First-principles data

* Ta₂MoCo₉ (space group R-3m, No. 166): SevenNet-l3i5 (machine-learned potential) formation energy -0.22 eV per atom
* MgCdAl₄O₈ (space group F-43m, No. 216), neutral V(O) center (next to 3 Al and 1 Cd), 28 atoms per supercell, pure elements as reference: MACE-MPA-0 (machine-learned potential) E_f 5.14 eV
* TiSnSe4 (space group P2/m): LDA V/N 23.0 Å3/atom
* ScAlO3 (space group R3m): SevenNet-l3i5+D3(BJ) (machine-learned potential) formation energy -3.33 eV per atom
* TiMnZnPb (space group Pmm2, No. 25): PBEsol near-Fermi-level density of states (DOS, window half-width ≈ 0.2 eV) 0.832 states/eV per atom, spin polarization near the Fermi level 4.28 %, largest on-site spin moment 3.008 μ_B
* monoclinic InGaO₃ (001) (space group C2/m, No. 12), 11.8 Å thick layer: PBEsol valence band maximum below the vacuum level 6.57 eV
* In₂B₂AsP₃ (space group Pm, No. 6): PBEsol Hill-averaged shear modulus GH 43.56 GPa, Hill-averaged Young's modulus 111.5 GPa, VRH Poisson's ratio 0.280, empirically predicted hardness HV 6.577 GPa
* AgZn (space group R-3m, No. 166): PBE V/N 16.4 Å3/atom [measured: AgZn (Pm-3m): volume = 15.72 Å³/atom (diffraction)]
* Mg3As2 (space group C2/m): PBE V/N 21.6 Å3/atom [measured: Mg3As2 (Pn-3m): volume = 22.70 Å³/atom (diffraction)]
* Sb₂MnFeO₆ (space group R3, No. 146): r²SCAN (remark: not the ground state; doubtful) near-Fermi-level density of states (DOS, window half-width ≈ 0.4 eV) 0.398 states/eV per atom, spin polarization near the Fermi level -43.10 %
* YNbO₄ (yttrium niobate) (space group P2/c, No. 13), (001) facet, 7.9 Å thick layer: HSE06@PBE calculated smallest valence-to-conduction band gap at the same k-point 5.714 eV [measured: bulk YNbO4 (monoclinic fergusonite, C2/c): band gap = 4.55 eV (powder, UV-vis diffuse reflectance)]
* trigonal selenium (space group P3₂21, No. 154), neutral Cuᵢ center, 27 atoms per supercell, pure elements as reference: LDA (remark: doubtful: it includes the strain energy of another functional's geometry) E_f 0.83 eV
* Fe8Co4NiPd3 (space group Pmm2): PET-OMat-S (machine-learned potential) Hill-averaged shear modulus GH 30.84 GPa, Hill-averaged Young's modulus 84.30 GPa, highest zone-center phonon frequency of the computed cell 269.6 cm-1, VRH Poisson's ratio 0.367, aggregate compressional wave velocity VP 4.057 km s⁻¹, transverse sound velocity vt of the polycrystalline aggregate 1.860 km s⁻¹
* WMo₃S₈ (space group P-6m2, No. 187): HSE06 calculated largest gap near EF 1.342 eV, calculated E_gap (HOMO-LUMO) 1.342 eV
* rhombohedral lithium niobate (11-20) (space group R3c, No. 161), 10.4 Å thick layer: PBE electron affinity 3.53 eV [measured: LiNbO3 (R3c): electron affinity = 1.5 eV]
* Na₅CuSb₂ (space group R-3m, No. 166): PBEsol volumetric mass density 3.343 g/cm3, mean NN distance 2.910 Å, unit cell dimension a 5.275 Å, c-axis length 26.10 Å, mean interatomic distance between sodium and its 7 nearest neighbouring atoms 3.274 Å
* B20 PtAl (001) (space group P2₁3, No. 198), 9.8 Å thick layer: PBEsol work function 4.62 eV
* FeB-type titanium monosilicide (space group Pnma, No. 62): rVV10 (remark: doubtful: it includes the strain energy of another functional's geometry) formation energy -0.66 eV per atom [measured: formation enthalpy = -39.2 kcal/mol (298 K)]
* Al5PAs3Sb (space group R3m), (11-20) surface, 6.1 Å film: revTPSS (remark: doubtful: it includes the strain energy of another functional's geometry) surface energy γ 0.74 J m-2
* WVO₄ (100) (space group Cmmm, No. 65), 9.9 Å thick layer: PBEsol (remark: not the ground state) surface energy γ 1.28 J m-2
* Hf3ZrSSe7 (space group Cm): PBE+D3(BJ) (remark: doubtful: the gap is so narrow that the bands may be inverted) electron band mass 0.42 mₑ
* Ba2SrTi3O9 (space group Pmm2), neutral O vacancy (site 5 of 6), 30-atom cell: PBE (remark: doubtful: the moment doesn't fit the electron count, so bands are partly filled on this k-mesh) calculated largest gap near EF 1.821 eV, calculated E_gap (HOMO-LUMO) 0.000 eV
* KCu₃S₂ (space group C2/m, No. 12): PBEsol calculated Eg 0.46 eV [measured: band gap = 1.46 eV (powder, UV-vis absorption)]
* LiC (010) (space group Immm, No. 71), 7.2 Å thick layer: PBEsol electron affinity 3.64 eV